Calculated properties

Hg4S3Te (I-42m), -1.2% biaxial strain in the (001) plane by DFT (PBEsol) → theoretical band gap 0.00 eV
Al2Ti5C3 MAX phase, +3% equibiaxial strain in (0001) by DFT-LDA (remark: doubtful) → energy relative to the unstrained cell 27.01 meV/atom
Na4SSe (P4/mmm), -1% biaxial strain in the (001) plane by r2SCAN+D3(BJ) → electron effective mass 0.29 electron masses
WMoSe2Te2 (P3m1), +2.25% biaxial strain in the (0001) plane, other dimensions held by PBE+D3(BJ) → hole mass (harmonic mean over directions) 0.914 m_e, energy relative to the unstrained cell 12.61 meV/atom, mean in-plane stress, positive in tension 4.016 GPa
rutile titanium dioxide, -2% axial strain in the [001] direction by Buckingham (force field) → energy relative to the unstrained cell 4.730 meV/atom, uniaxial stress, positive in tension -7.506 GPa
BiAsSe2Te, nanosheet by SCAN (remark: doubtful) → ionization energy 6.05 eV
V4Li2O11 (C2/m, monoclinic) by PBE+U → magnetic moment 0.00 μB per atom
BaPbTi2O6 (Imm2), -0.5% biaxial strain in the (001) plane by DFT (PBE) → longest distance from Ti to its first shell of neighbours 2.005 Å, strain normal to the (001) plane 0.307 %
2H-tungsten diselenide, +1% axial strain in the [11-20] direction by GFN1-xTB (tight binding) → volume 19.0 Å³ per atom; vs observed: unstrained WSe2 (P63/mmc): volume 20.26 Å³/atom (diffraction)
ZrPtSi (P4222), +1% uniaxial strain along [100] by DFT (PBEsol) → lattice constant c 6.002 Å, density 9.150 g/cm³, mean distance to the nearest neighbour 2.614 Å, shortest distance from Zr to its first shell of neighbours 2.644 Å, longest distance from Zr to its first shell of neighbours 3.105 Å, mean transverse strain -0.421 %
Zr3HfSe8 (R-3m, rhombohedral), shear strain of +5.4% between the [0001] and [1-100] directions by r2SCAN+rVV10 → density of states within about 0.4 eV of the Fermi level 0.318 states/eV per atom
CsHgSe (Cmcm) by DFT (PBE) → density of states within about 0.2 eV of the Fermi level 1.115 states/eV per atom